DFT-PBE gives CeS [Fm-3m] a mean magnitude of the group velocity on the Fermi surface of 1.227 10⁵ m/s. DFT-PBE predicts that D022 VAl₃ has a mean magnitude of the group velocity on the Fermi surface of 2.105 10⁵ m/s. optB86b-vdW predicts that L11 NiCu has a mean magnitude of the group velocity on the Fermi surface of 3.615 10⁵ m/s. As measured, TbSe (Fm-3m) has an ordered moment of 7.5 μB (for Tb, 4.2 K). DFT-PBEsol predicts that rock-salt TbSe [Fm3̄m] has a mean magnitude of the group velocity on the Fermi surface of 0.733 10⁵ m/s, a spin polarization P close to the Fermi level of -91.74 % and a maximum local spin moment of 5.544 Bohr magnetons. LDA (VWN) gives L12 Pt₃Zn [Pm3̄m] (remark: doubtful) a mean magnitude of the group velocity on the Fermi surface of 4.060 10⁵ m/s. DFT-PBE predicts that AuCuSnBi [P3m1] (remark: doubtful) has a mean magnitude of the group velocity on the Fermi surface of 7.753 10⁵ m/s. As measured, FeCo2Si (Fm-3m) has an ordered moment of 2.6 μB (L2_1 full Heusler, for Fe, 300 K, XMCD at L2). DFT-r2SCAN gives FeCo2Si [Fm-3m] a mean magnitude of the group velocity on the Fermi surface of 8.438 10⁵ m/s and a maximum local spin moment of 3.067 Bohr magnetons. DFT-PBEsol gives RhCo [P6̄m2] a mean magnitude of the group velocity on the Fermi surface of 3.361 10⁵ m/s, a spin polarization P close to the Fermi level of -3.80 % and a maximum local spin moment of 1.833 Bohr magnetons. DFT-PBE predicts that TaNbCTe [Imm2] has a mean magnitude of the group velocity on the Fermi surface of 3.603 10⁵ m/s, a Voigt–Reuss–Hill shear modulus of 89.46 GPa, a Young's modulus (Voigt–Reuss–Hill average) of 223.8 GPa, a ν_VRH of 0.251, a speed of sound (longitudinal, polycrystalline) of 5.097 km s⁻¹ and a v_t (polycrystal) of 2.941 km s⁻¹. DFT-PBEsol predicts that TaNbC [P3m1] (remark: doubtful) has a mean magnitude of the group velocity on the Fermi surface of 3.204 10⁵ m/s. DFT (LDA) predicts that TiS₂ [P3̄m1] has a mean magnitude of the group velocity on the Fermi surface of 3.567 10⁵ m/s. DFT (LDA) predicts that Pt2AuAg [C2/m] (remark: doubtful) has a mean magnitude of the group velocity on the Fermi surface of 6.414 10⁵ m/s.